Calculations on Pb1 Se2 in I4/mcm, #140 with PET-OMAD-S (machine-learned potential) (remark: without LO-TO splitting) yield an ω_max(Γ) of 251 cm-1. Calculations on AgGaO2 in I-42d with SevenNet-0 (machine-learned potential) (remark: without LO-TO splitting) yield an ω_max(Γ) of 685 cm-1. In experiments on AgGaO2 (3-layer polytype, R-3m), the highest zone-centre phonon is 674 cm⁻¹ (powder, Raman).